WC-type zirconium monosulfide / DFT-HSE06 / calculated Eg: 0.00 eV; vs experiment: ZrS (NaCl type, Fm-3m): band gap = 0 eV (a metal, no gap)
hexagonal NbIrZn (P-62m) / DFT-PBEsol / B0: 227 GPa
trigonal silver aluminium diselenide (P3m1), +0.75% strain applied along the [1-100] axis / PBE0 / calculated Eg: 2.56 eV; vs experiment: unstrained AgAlSe2 (chalcopyrite, I-42d): band gap = 2.55 eV
hydrogen bromide phase III (Cmc2_1) / MS1 / calculated Eg (direct): 5.609 eV
tetragonal Li2MgGeSe4 (I-4) / DFT-r2SCAN / D_calc: 3.627 g cm⁻³ / average distance from each atom to its closest neighbor: 2.442 Å / a: 5.938 Å / unit-cell parameter c: 11.08 Å / mean interatomic distance between selenium and its 4 nearest neighbouring atoms: 2.519 Å; vs experiment: Li2MgGeSe4 (orthorhombic): density = 3.686 g/cm³ (single crystal, 153 K, calculated from X-ray cell)
ScGeSe3 (Cmc21) / DFT-HSE06 / mean density of states in a window of roughly ±0.2 eV centred on EF: 0.186 states/eV per atom
InAl5N4P2 (P3m1), on the lattice of GaAl5N4P2 / DFT (LDA) / mean density of states in a window of roughly ±0.4 eV centred on EF: 0.147 states/eV per atom
hexagonal ScLiO2 (P6_3/mmc) / DFT-r2SCAN / calculated Eg: 4.34 eV
NaYSeTe (I212121) / SCAN+rVV10 / calculated Eg (direct): 2.406 eV
orthorhombic In2AlAs3 (C222_1) / HSE12 / calculated Eg: 1.39 eV
cubic ScHgZnAl (F-43m) / DFT (LDA) / B0: 95 GPa
tetragonal Zr2N2O (I4/mmm) / DFT-PBEsol / B0: 156 GPa
trigonal In2Al2PAs3 (P3m1), ε_biax = +2.4% in the (10-10) plane, all other strains zero / DFT-r2SCAN (remark: without LO-TO splitting) / ω_max(Γ): 399 cm-1
HgP2 (Pna21) / DD-RSH-CAM / calculated Eg: 1.80 eV
LuSc3GaN5 (R3m) / DFT-PBEsol / C33: 417.6 GPa / C44: 109.4 GPa / Voigt-Reuss-Hill Poisson ratio ν_VRH: 0.251 / isotropic aggregate VP: 7.471 km/s / shear sound speed (polycrystalline): 4.306 km/s / Debye temperature derived from elastic moduli: 636.8 K
orthorhombic BaLaAuTe3 (Cmcm) / TM / calculated Eg (direct): 1.116 eV
orthorhombic GeSi5 (Imm2), external pressure of 4 GPa / DFT-r2SCAN (remark: without LO-TO splitting) / ω_max(Γ): 531 cm-1
trigonal B3PSb2 (P3m1) / HISS+SOC / cell volume per atom: 15.5 Å³ per atom
rhombohedral barium metatitanate (R3m), -2.4% [1-100] uniaxial strain, lateral dimensions fixed / LAK / calculated Eg (direct): 2.938 eV; vs experiment: unstrained BaTiO3 (tetragonal, P4mm): smallest direct gap = 3.05 eV (single crystal, 298 K, from k^2 extrapolation, optical absorption edge)
tetragonal WMo2Re (P4/mmm) / SCAN (remark: doubtful) / mean density of states in a window of roughly ±0.2 eV centred on EF: 0.835 states/eV per atom / average band velocity magnitude at EF: 4.623 10⁵ m/s
C38-type manganese aluminum germanide, +2% strain applied along the [001] axis / DFT-PBEsol / cell volume per atom: 14.5 Å³ per atom; vs experiment: unstrained MnAlGe (P4/nmm): volume = 15.15 Å³/atom (diffraction)
M'-yttrium orthotantalate, (100) in-plane biaxial strain of +1% / DFT-r2SCAN / a: 5.083 Å / b-axis length: 5.514 Å / unit-cell parameter c: 5.358 Å / D_calc: 7.433 g cm⁻³ / average distance from each atom to its closest neighbor: 1.977 Å / d_min(Y–first shell): 2.288 Å; vs experiment: YTaO4 (M' monoclinic, P2/c): density = 7.55 g/cm³ (lightly doped phosphor); YTaO4 (P2/c): a = 5.109, c = 5.296 Å (powder, synchrotron X-ray diffraction, on the paper's own axes)
Re9CN2 (P-62m) / RPA@r2SCAN / formation energy referenced to the P-6m2 phases of Re3N and Re3C: 11.14 meV atom⁻¹
rhombohedral Y2Sc2AlN5 (R3m), -2% strain applied along the [1-100] axis / DFT-HSE06 / calculated Eg: 1.07 eV